We ran HSE06@PBE on the (001) surface of epsilon-Bi2O3 (Pccn) (5.6 Å film) and found that its ionisation energy is 7.22 eV.

When a neutral vacancy on the As sublattice (next to 2 Ga and 2 In) in InGa3As4 (Amm2) (supercell size: 32 atoms, reference: pure elements) is calculated with PBE, the defect formation energy is 2.04 eV.

When Bi substituting for S in a sheet of Al2SeS (1/8 substitution) is calculated with LDA, the net spin magnetization integrated over the cell is 1 μ_B and the maximum local spin moment is 0.519 μ_B.

When a (10-10) slab of YAl2N3 (P-3m1) (13.4 Å thick layer) is calculated with PBE, the average distance from each atom to its closest neighbor is 1.952 Å, the slab thickness between the outermost nuclei is 12.63 Å and the minimum atomic pair distance r_min is 1.795 Å.

When a (0001) slab of β-germanium nitride (4.6 Å thick layer) is calculated with LDA (remark: doubtful: it includes the strain energy of another functional's geometry), the surface energy γ is 2.38 J/m2.

We ran r2SCAN on a (110) slab of Pt2AgZn (P4/mmm) (8.1 Å thick layer) and found that its E_vac − EF is 4.84 eV.

We ran r2SCAN+rVV10 on a sheet of ZrSnS2Se2 (P2/m) (1 layer) and found that its ionisation energy is 6.48 eV.

We ran AM05 on a (111) slab of bcc tungsten (10.1 Å thick layer) and found that its E_vac − EF is 4.18 eV. Measurements on it find a work function of 4.6 eV ((111) face, clean substrate before CO adsorption).

We ran r2SCANh on GeSi3 (C2/m) and found that its computed bandgap is 1.10 eV.

We ran PBE+D3 on the (11-20) surface of InAlPAs (P3m1) (4.1 Å film) and found that its ionisation energy is 5.70 eV.

When a neutral vacancy on the Se sublattice (site 2 of 3) in Pt4S3Se3Te2 (Pm) (supercell size: 24 atoms, reference: pure elements) is calculated with vdW-DF-cx (remark: doubtful: it includes the strain energy of another functional's geometry), the defect formation energy is 1.89 eV.

When ZnCd3Te4 (P-43m) is calculated with bond-order (force field), the mixing enthalpy with respect to F-43m ZnTe and F-43m CdTe is 10.14 meV atom⁻¹.

We ran MACE-MPA-0 (machine-learned potential) on SnGe2Si2 (Cm) and found that its bulk modulus is 67 GPa.

When a (001) slab of rock-salt lutetium bismuthide (Fm-3m) (18.4 Å thick layer) is calculated with r2SCAN, the average distance from each atom to its closest neighbor is 3.070 Å, the slab thickness between the outermost nuclei is 15.86 Å and the minimum atomic pair distance r_min is 3.000 Å.

When N substituting for O (site 2 of 4) in Ba3Hf2SnO9 (P4/mmm) (N doping level: 11.1%) is calculated with PBEsol, the length of lattice vector a is 4.153 Å, the c lattice constant is 12.49 Å, the avg. dopant–NN distance (2 neighbors) is 2.115 Å and the relative change in mean atomic volume is 1.274 %.

When a (11-20) slab of Au2Ag (P-3m1) (7.2 Å thick layer) is calculated with LDA, the E_vac − EF is 5.10 eV.

When Sb substituting for Te in a sheet of molybdenum ditelluride (Sb doping level: 12.5%) is calculated with PBE (remark: doubtful), the E_vac − EF is 4.93 eV.

When rutile tin dioxide is calculated with MACE-MPA-0 (machine-learned potential), the atomic volume is 12.5 Å^3/atom. Measurements on SnO2 (P42/mnm) find a volume of 11.92 Å³/atom (diffraction).

We ran PBE on In6SbP3As2 (P3m1) (remark: doubtful: the cell and its end members may not have kept one structure) and found that its mixing enthalpy with respect to P3m1 In3P2As and P3m1 In3Sb2As is 17.94 meV atom⁻¹.

When a (100) slab of Co2NiSi6 (I4/mmm) (5.6 Å thick layer) is calculated with PBEsol, the average distance from each atom to its closest neighbor is 2.283 Å, the slab thickness between the outermost nuclei is 3.766 Å and the minimum atomic pair distance r_min is 2.262 Å.

We ran PBE+D3(BJ) on a two-dimensional structure of InGaSSe (R3m) (1 monolayer) and found that its energy of cleavage is 0.31 J/m2.

We ran HSE06 on Cd2MgZnSn4O12 (R3) (remark: doubtful: it includes the strain energy of another functional's geometry) and found that its mixing enthalpy with respect to R3 CdZnSn2O6 and R3 CdMgSn2O6 is 0.570 meV atom⁻¹.

When tin disulfide (Fd-3m) is calculated with HSE06, the computed direct gap Eg,dir is 2.139 eV. When SnS2 (P-3m1) is measured, the smallest direct gap is 2.88 eV (optical measurement).

When a (11-20) slab of MgZnO2 (R-3m) (4.6 Å thick layer) is calculated with PBE+D3(BJ), the ionisation energy is 4.34 eV.